First-principles data

- Bi6O8Se (P4/mmm, No. 123): HSE06 computed band-gap energy 0.63 eV
- Lu2BiO2 (Amm2): r2SCAN+rVV10 density 9.90 g/cm³, ΔE vs. competing phases 50 meV/atom, cohesive energy (E_coh) 6.35 eV per atom, total density of states (TDOS) at EF 0.12 per eV per atom
- Ti4PdZnGa10 (P4/mmm, No. 123): r2SCAN mean atomic volume 15.2 Å^3/atom
- Pd5Au4Sn (Cmmm), (010) surface: PBEsol work function φ 5.37 eV
- Ge5Te2 (P-3m1): HSE06 computed band-gap energy 0.00 eV
- Zr2O3Se (P4/nmm, No. 129): HSE06 computed band-gap energy 2.62 eV
- Ba4As3 (I-43d, No. 220): PBEsol rigidity modulus 16 GPa, modulus of elasticity 41 GPa
- W5Si3 (P4/nmm): r2SCAN compression modulus 275 GPa
- LiBaAl3N4 (I4_1/a, No. 88): an estimate of Ce³⁺'s light (PBEsol ΔSCF and a learned potential's force constants) predicted Stokes shift ΔS of the Ce³⁺ activator 0.10 eV, predicted full width at half maximum of each of the two Ce³⁺ emission sub-bands at 300 K 137 meV
- LiMgZnAlS4 (I-4, No. 82): r2SCAN E_f -1.40 eV per atom
- Hf6C2N5 (P-3m1, No. 164): r2SCAN net magnetization 0.00 μB per atom
- Mg3Be8Al6GeSiN16 (P3m1, No. 156): HSE06 with spin-orbit coupling where it matters, at 300 K m*_DOS,e (HSE06) 0.68 mₑ
- Hf2Pb2N (P-3m1, No. 164): r2SCAN density 12.05 g/cm³, ΔE vs. competing phases 58 meV/atom, cohesive energy (E_coh) 5.40 eV per atom, total density of states (TDOS) at EF 0.27 per eV per atom
- Ti2GeO6 (Fddd, No. 70): HSE06 mean atomic volume 11.1 Å^3/atom
- Gd2GaTaO7 (Imma, No. 74): r2SCAN largest local moment 6.84 μB, saturation magnetic polarisation Js 0.00 T, energy gain of the FM state over the most stable alternative spin configuration -3 meV per magnetic atom
- Sc7AlO12 (R-3), (11-23) surface: r2SCAN surface energy 1.61 J/m^2